Computed values

rutile TiO$_{2}$, on the lattice of MoO2 by DFT-PBE => C33 273.6 GPa, C44 99.23 GPa, polycrystalline Poisson's ratio ν (Hill average) 0.237, aggregate compressional wave velocity V$_{P}$ 8.309 km/s, transverse sound velocity v$_{t}$ of the polycrystalline aggregate 4.880 km/s, Debye characteristic temperature from elastic data 711.2 K; vs experiment: unstrained TiO2 (P42/mnm): C44 124 GPa, Poisson's ratio 0.28 (296 K, purity 99.6%, sample density 4.01 g/cm3), longitudinal speed of sound 9.26 km/s (Voigt-Reuss-Hill average of measured elastic constants); unstrained TiO2 (rutile, P42/mnm): C33 484 GPa (single crystal, 293 K), transverse speed of sound 5.4 km/s (single crystal), Debye temperature 726 K
PdAu (No. 166), +2.25% biaxial strain in the (10-10) plane, other dimensions held by revPBE => average DOS within approximately ±0.2 eV of the Fermi level 0.648 states/eV per atom, avg. Fermi velocity v$_{F}$ 5.127 10⁵ m/s
SrCu$_{2}$Al$_{2}$O$_{6}$ (No. 140) by MACE-MPA-0 (machine-learned potential) => formation energy -1.93 eV per atom
β-Ge3N4 (P63/m), +0.8% uniaxial strain along [0001] by MACE-MPA-0 (machine-learned potential) => volume per atom 12.7 Å3/atom
ScInN2 (P4/mmm) by RPBE => K$_{0}$ 169 GPa
W3MoO12 (Amm2), -2% uniaxial strain along [100] by DFT-PBEsol => volume per atom 13.9 Å3/atom
WC-type NbN (No. 187), +3% uniaxial strain along [1-100] by PBE+SOC => average DOS within approximately ±0.2 eV of the Fermi level 0.116 states/eV per atom
GaSbSe$_{3}$, 2D sheet, +3% biaxial strain in its plane by DFT-r2SCAN => ΔE vs. the undeformed cell 17.47 meV atom⁻¹, average in-plane stress σ$_{2D}$ (+ tensile, − compressive) 4.068 N/m
Cu2CdSn (P-6m2), -1.2% biaxial strain in the (11-20) plane by DFT-PBE => calculated band-gap energy 0.00 eV
WMoN2 (P-3m1), +3% shear strain between [0001] and [1-100] by DFT-PBE => average DOS within approximately ±0.2 eV of the Fermi level 0.453 states/eV per atom, avg. Fermi velocity v$_{F}$ 7.118 10⁵ m/s, ΔE vs. the undeformed cell 7.679 meV atom⁻¹, shearing stress 8.095 GPa
TiNbSi$_{2}$ (No. 225) by MACE-MPA-0 (machine-learned potential) (remark: without LO-TO splitting) => ω$_{max}$(Γ) 201 cm-1
In$_{3}$AlP$_{2}$As$_{2}$ (No. 25), Pm order by WC => calculated band-gap energy 0.50 eV
TaAs2 (C2/m) by DFT-r2SCAN => volume per atom 18.1 Å3/atom
MgCdS2 (P3m1), +1% uniaxial strain along [1-100] by HSE06@PBE => calculated band-gap energy 2.80 eV
GaAlAsSb (No. 160), +2% uniaxial strain along [0001] by GW (G₀W₀@PBEsol) => calculated minimum direct band gap 1.016 eV
Cu$_{2}$SSe (No. 156) by DFT-PBE => formation energy -0.16 eV per atom